First-principles data

Compound, Space group, Functional, Bulk modulus [GPa], experiment
YSc4AlN6, C2/m, PET-OMat-S+D3(BJ) (machine-learned potential), 193, -
ordered BiSbS1.5Se1.5, Pmc2_1, SevenNet-0+D3(BJ) (machine-learned potential), 32, -
CsRb3Pd2Se4, Cm, DFT (PBEsol), 29, -
ordered Zn0.5Cd0.25Hg0.25Te0.75Se0.25, Cm, Stillinger-Weber (force field), 53, -
Zr4TaC4, I4/m, DFT (PBEsol), 209, -
chromium gallium carbide, R3m, PET-OMat-S (machine-learned potential), 168, "Cr2GaC (P63/mmc): bulk modulus 188 GPa (powder, synchrotron XRD in a diamond anvil cell to 50 GPa)"
CoPdNi2, P4/mmm, PET-OMat-S (machine-learned potential), 189, -
Nd2Al2SiGe3, P3m1, MACE-MPA-0 (machine-learned potential), 68, -